Computed values

CsCl-type LuAu(110) slab, 5.0 Å thin film by AM05 -> workfunction 2.95 eV
Sc2PbSnO6 (R3), neutral Sc vacancy (site 2 of 2), 30-atom cell, from the pure elements by PBEsol -> energy of formation 9.66 eV
ordered Ta0.5Nb0.5N(010) slab (Pmm2), 13.2 Å thin film by PBEsol -> surface energy γ 3.35 J m⁻²
MnFe2Co2(001) slab (C2/m), 4.4 Å thin film by PBEsol -> surface energy γ 2.96 J m⁻²
TiRu3O8 (Cmmm), O-site N (N_{O}) (site 3 of 3), 1 out of 16 by PBEsol -> substitution energy E_sub 1.75 eV
W2MoReS8 (Pmm2), neutral native Mo interstitial (Mo_{i}), supercell size: 24 atoms by optB88-vdW -> near-Fermi-level density of states (DOS, window half-width ≈ 0.4 eV) 0.315 states/eV per atom
CuPt-ordered In2AsSb (R3m), (11-20) surface, 6.7 Å film by PBEsol -> mean nearest-neighbor separation 2.680 Å, extent of the slab's atomic coordinates along the surface normal 5.187 Å, minimum distance between any two atoms 2.613 Å
ordered Ge0.5Si0.5O2(100) slab (Pmn21), 4.2 Å thin film by revPBE+D3(BJ) -> conduction band minimum below the vacuum level 6.90 eV
W2Pt4NiSi5 (Pm) by LAK -> near-Fermi-level density of states (DOS, window half-width ≈ 0.4 eV) 0.397 states/eV per atom
TiSi, (100) film, about 7 Å thick, with Zr for the outermost Ti by PBEsol -> near-Fermi-level density of states (DOS, window half-width ≈ 0.2 eV) 0.536 states/eV per atom
TlGeI3 (Cmcm), neutral I-site vacancy (V_{I}) (site 2 of 2), supercell size: 30 atoms by r2SCAN (remark: doubtful) -> net magnetic moment of the simulation cell (spin only) 0.500 μ_B, maximum local spin moment 0.064 μ_B
magnesium phosphide (Pn-3m) by r2SCAN -> cell length a 5.982 Å; vs observed: a = 5.92 Å (diffraction)
Ti5NiBSi2 (Amm2) by PBEsol -> V/N 13.5 Å³ per atom
diamond cubic silicon (Fd-3m) by Tersoff (force field) -> V/N 20.0 Å³ per atom; vs observed: volume = 20.02 Å³/atom (diffraction)
brucite-type H2FeO2, 2D slab, 3 ML by rev-vdW-DF2 -> geometric thickness (center to center of the outermost atoms) 13.47 Å, average layer spacing d_avg 4.663 Å
GaAl2As3(001) slab (Immm), 5.6 Å thin film by LDA -> surface energy γ 1.15 J m⁻²
AgCuBr2 (P3m1) by PBE -> formation energy per atom -0.36 eV per atom
zirconium oxide(100) slab (P42/nmc), 10.8 Å thin film by PBE -> conduction band minimum below the vacuum level 2.47 eV; vs observed: ZrO2 (phase not stated): electron affinity = 2.5 eV
beta-InGaO3 by PBEsol -> formation energy per atom -1.82 eV per atom
gallium(II) sulfide (P63mc), S-site Bi (Bi_{S}) (site 1 of 4), 1 out of 24 by PBE+D3(BJ) (remark: doubtful: the moment doesn't fit the electron count, so bands are partly filled on this k-mesh) -> net magnetic moment of the simulation cell (spin only) 0.750 μ_B, maximum local spin moment 0.144 μ_B
titania(001) slab (Pnma), 18.0 Å thin film by optB88-vdW -> calculated electronic band gap 2.67 eV; vs observed: bulk TiO2 (anatase, I41/amd): band gap = 3.3 eV
Ta2TiMoS8 (Pmm2) by rev-vdW-DF2 -> near-Fermi-level density of states (DOS, window half-width ≈ 0.4 eV) 0.622 states/eV per atom
TaNbMoP3 (P3m1), neutral C interstitial, under +1% of biaxial strain in the (0001) plane, 24-atom cell by PW91 -> near-Fermi-level density of states (DOS, window half-width ≈ 0.4 eV) 0.402 states/eV per atom
WSeTe, W-site Bi (Bi_{W}) in a sheet, 1 out of 12 by HSE06 (remark: doubtful) -> calculated largest eigenvalue gap in the neighborhood of the Fermi level 0.640 eV, calculated E_gap (HOMO-LUMO) 0.640 eV
ordered ZnSe0.5Te0.5 (R3m) by r2SCAN -> cell length a 4.170 Å, lattice parameter c 20.41 Å
ordered Ba0.5Sr0.5F2 (Pmn21) by PET-MAD-S 1.6 (machine-learned potential) -> formation energy per atom -4.21 eV per atom
L12 Ag3In by PBEsol -> near-Fermi-level density of states (DOS, window half-width ≈ 0.2 eV) 0.290 states/eV per atom, average v_F 12.65 10⁵ m/s
HfZrTiGeO8 (I-4) by r2SCAN -> CBM effective mass 2.48 m_e
FeB-type manganese monoboride(001) slab (Pnma), 6.1 Å thin film by LDA (remark: doubtful: it includes the strain energy of another functional's geometry) -> surface energy γ 4.04 J m⁻²
Ta2O5 (Cmmm), (110) surface, 3.7 Å film by LDA -> mean nearest-neighbor separation 1.881 Å, extent of the slab's atomic coordinates along the surface normal 2.325 Å, minimum distance between any two atoms 1.817 Å
HfPtS4 (P2/m), 2D slab, 3 ML by HSE06 (remark: doubtful: the cells may differ in a second way, such as a distortion that only some of them made, so their differences needn't come from the stated change) -> calculated electronic band gap 1.54 eV
Bi, (0001) film, about 8 Å thick, with Sn for the outermost Bi by PBEsol -> mean nearest-neighbor separation 2.954 Å, geometric thickness (center to center of the outermost atoms) 5.281 Å, distance from a substituted site to the nearest host atom in the film 2.954 Å